First-principles data

According to Meep, on r²SCAN, Sr₂RuTaO₆ (#14) (gap: own, wavelength: 365, period: 100, width: 30, height: 150) has a polarization extinction ratio (PER) of the wire grid at 365 nm of 11.6 dB and a wire grid polarizer transmission (365 nm) of 75 %.
According to DFT (r2SCAN), VFeSi2 (P21) has a shear elastic modulus of 92 GPa and a Young modulus of 233 GPa.
According to Meep, on r²SCAN with the gap of HSE06, zinc silicate phase III has an efficiency η of a metalens zone (λ = 532 nm) of 12.8 %.
Experiment gives Al2TiO5 (Cmcm) a thermal conductivity of 2 W/(m K) (orthorhombic, ceramic, 293 K) and a thermal conductivity of 2 W/(m K). At the hybrid DFT (HSE06) level, beta-Al2TiO5 (Cmcm) shows an aa component of the lattice thermal conductivity tensor at room temperature (phonon Boltzmann equation, DFT-HSE06) of 10.72 W/m-K, a b-axis lattice thermal conductivity at room temperature (HSE06, phonon BTE) of 12.55 W/m-K, a κL along c at room temperature (HSE06, phonon BTE) of 10.86 W/m-K, a Λ at κ_cum/κL = 0.5 (HSE06 phonon BTE, 300 K) of 95.5 nm, a mean phonon thermal conductivity κph at room temperature for isotopically pure material (Boltzmann transport, HSE06) of 11.40 W/m-K and a τ_4ph⁻¹/τ_tot⁻¹ for heat-carrying phonons at room temperature (HSE06, Boltzmann equation) of 10.1 %.
According to DFT (r2SCAN), MnSnO₄ (#109) has an enthalpy of formation of -1.87 eV/atom.
According to r²SCANh, LuMoO4 (P2/c) (no spin) has a mean atomic volume of 11.6 Å^3/atom.
At the hybrid DFT (HSE06) level, Sr₃AsP₂ (#189) shows a calculated energy gap of 1.06 eV.
According to DFT (r2SCAN), SrLaO2Br (Cmcm) has a phononic thermal conductivity κph parallel to the crystallographic a axis at room temperature from the BTE at the r2SCAN level of 2.06 W/m-K, a BTE-calculated b-direction phonon thermal conductivity κph at room temperature in r2SCAN of 0.48 W/m-K, a c-axis phonon thermal conductivity κph at room temperature (Boltzmann transport equation, r²SCAN meta-GGA) of 2.73 W/m-K, a phonon mean free path at 50% cumulative lattice thermal conductivity at room temperature (BTE, r2SCAN) of 2.8 nm, an average lattice thermal conductivity κL at room temperature without isotope scattering (Boltzmann transport equation, r2SCAN) of 1.76 W/m-K and a fractional four-phonon contribution to the inverse lifetime of heat-carrying phonons at room temperature from Boltzmann transport theory at the r2SCAN level of 18.0 %.
According to hybrid DFT (HSE06), Mg2CdSe2S (Cmc21) has a net magnetic moment μ of 0.00 μB per atom.
According to Boltzmann equation in r²SCAN+U, GdYV2O8 (I-4m2) (remark: without scattering by spins) has a lattice thermal conductivity anisotropy κ_max/κ_min at room temperature (r2SCAN+U, BTE) of 1.20, a lattice thermal conductivity along the least conductive direction at room temperature (BTE, r2SCAN+U) of 7.28 W/m-K, a directionally averaged κL at room temperature (BTE, r2SCAN+U) of 7.77 W/m-K and an average κ_lat (r2SCAN+U, 300 K, grain size 20 nm) of 3.39 W/m-K.
At the DFT (r2SCAN) level, the (110) surface of LBO (LiB3O5) (Pna21) shows a surface energy per unit area of 0.79 J m-2.
At the DFT (r2SCAN) level, rhombohedral aluminum fluoride shows a shear elastic modulus of 70 GPa and a Young modulus of 140 GPa.
According to r²SCAN+U, chromium tantalate (CrTaO₄) (#12) has a mean atomic volume of 12.5 Å^3/atom.
At the r²SCANh level, Sc₂TiO₅ (#36) shows a calculated energy gap of 4.68 eV.
At the r²SCANh level, LiTaO2 (P63/mmc) shows an electronic part of the relative permittivity (εel) of 7.18, a minimum optical phonon frequency at q = 0 of 55 1/cm and a wavenumber of the highest vibrational mode at the Brillouin zone center with TO–LO splitting of 732 1/cm.
As measured, ZrPd (Cm) has a formation enthalpy of -122.6 kJ/mol (high-temperature mixing calorimetry at 1400 K). At the DFT (r2SCAN) level, ZrPd (#63) shows an enthalpy of formation of -0.68 eV/atom.
According to r²SCAN, quasi-harmonic to first order, 2H-silver cobalt oxide has a c-axis CTE at room temperature (r2SCAN) of 5.2 ×10⁻⁶ K⁻¹.
At the HSEsol level, CaGa₂SnAs₄ (#121) shows a net magnetic moment μ of 0.00 μB per atom.
At the hybrid DFT (HSE06) level, Cs₂AgYBr₆ (#87) shows an enthalpy of formation of -1.77 eV/atom.
At the r²SCAN+U level, Mg₃VO₄ (#139) shows a maximum on-site magnetic moment of 2.20 μB, a net magnetization of 0.00 T and an E(lowest non-FM order) − E(FM) of -75 meV per magnetic atom.
According to r²SCAN+rVV10, ordered ZnTe₀.₈Se₀.₂ (#82) has a net magnetic moment μ of 0.00 μB per atom.
At the DFT (r2SCAN) level, YAuAl (#62) shows a B0 of 101 GPa.
At the r²SCAN+U level, Ba4Au2O7 (P21/c) shows a shear elastic modulus of 39 GPa and a Young modulus of 101 GPa.
At the DFT (r2SCAN) level, Li₂SrAg₂Sb₂ (#166) shows a net magnetic moment μ of 0.00 μB per atom.
According to DFT (r2SCAN), CuBTeS (#9) has a mean atomic volume of 17.6 Å^3/atom.
At the r²SCAN+rVV10 level, IrGeAs (#31) shows a net magnetic moment μ of 0.00 μB per atom.
At the DFT (r2SCAN) level, Tb₃FeB₇ (#63) shows a shear elastic modulus of 144 GPa and a Young modulus of 336 GPa.
Experiment gives V (Im-3m) a bulk modulus of 158 GPa. At the r²SCAN+rVV10 level, bcc vanadium shows a B0 of 198 GPa.
According to r²SCAN+rVV10, the (210) surface of BaAl2Te4 (P4/nbm) has a surface energy per unit area of 0.44 J m-2.
According to DFT (r2SCAN), ZnAl₂GeN₄ (#31) has a shear elastic modulus of 117 GPa and a Young modulus of 294 GPa.
According to DFT (r2SCAN), HfPtGe (#62) has a smallest zone-centre mode Grüneisen parameter γi (ω > 50 cm⁻¹) of 1.63, a Grüneisen parameter γ of the highest Γ-point mode of 1.79, a pressure coefficient of the highest zone-center phonon frequency of 2.43 cm⁻¹ per GPa, an ω_max(Γ) without LO-TO splitting of 257 1/cm, a pressure derivative of the highest Raman-active phonon frequency of 2.43 cm⁻¹ per GPa and a hydrostatic bulk modulus of 189 GPa.
According to DFT (r2SCAN), an Au₂ZnAl₂(011̄1) slab (#164) has a work function φ of 4.26 eV.